formula, symmetry, case, functional, remark, calculated band gap [eV], observed
HgNiYGe₂, I4̄m2, (001) plane strained biaxially by +1.5%, DFT-LDA, -, 0.00, -
AuIn₄Sb₅, Imm2, at the lattice parameters of In₄GaSb₅, r2SCAN meta-GGA, -, 0.00, -
AlGaScN₃, I4mm, uniaxially strained by -0.8% along [001], vdW-DF-C09, -, 0.76, -
Cd₂RbCsP₂, P4mm, (001) plane strained biaxially by -0.8%, rev-vdW-DF2, -, 0.43, -
Ru₆GeSi₂, P6̄2m, -, OFR2, -, 0.00, -
Li2Al2SeS3, C2, -, HISS, -, 4.75, -
HgTi₂Cl₄, C2/m, at a pressure of 0.5 GPa, r2SCAN meta-GGA, -, 0.33, -
B₃N₂P, Imm2, -, evGW0@r2SCAN, -, 1.84, -
rhombohedral As₂Te₃, -, (0001) plane strained biaxially by -0.8%, rVV10, doubtful: the gap is so narrow that the bands may be crossed or inverted, 0.12, "unstrained As2Te3 (monoclinic, C2/m): band gap 1.0 eV (0 K)"
Ni₃Ge, P6₃/mmc, at the lattice parameters of Ni₃Sn, r2SCAN+SOC, -, 0.00, -
In₂Ca₃O₆, I4/mmm, at a pressure of 6 GPa, HSE06 hybrid DFT, -, 2.48, -
SrGeAs₂O₈, C2/m, at the lattice parameters of BaGeAs₂O₈, N12-SX, -, 5.01, -
beta-Mo₂HfO₈, C2/c, (001) plane strained biaxially by +2%, B3PW91, -, 4.61, -
RbO, Immm, -, HSE06@PBE, -, 3.60, -
In₂ScLaO₆, R3̄, uniaxially strained by -0.8% along [112̄0], HSE06 hybrid DFT, -, 4.41, -
PbO2, C2/m, -, rev-vdW-DF2, -, 0.00, "PbO2 (β, P42/mnm): optical gap 1.7 eV"
BiAlSr₂O₆, I4/m, -, r2SCAN meta-GGA, -, 1.39, -
Zr₂Ta₂GeSi, P4mm, -, WC, -, 0.00, -
AlGa₄In₂P₇, Imm2, uniaxially strained by +1% along [100], HISS, -, 2.24, -
Ni₂Co₂GeSi, P4mm, at the lattice parameters of Pd₂Ni₂GeSi, LAK, -, 0.00, -
Zn₂CdS₃, Cc, at a pressure of 8 GPa, DD-r2SCANH, -, 3.70, -
AlGdO₃, R3̄c, -, GGA-PBEsol, -, 3.10, AlGdO3 (Pnma): optical gap 7.08 eV (host exciton energy)
Cu3Au-type SnPt₃, -, -, rev-vdW-DF2, -, 0.00, -
GaInSc₂N₄, Cmmm, (100) plane strained biaxially by +3.6%, Hartree-Fock, -, 7.75, -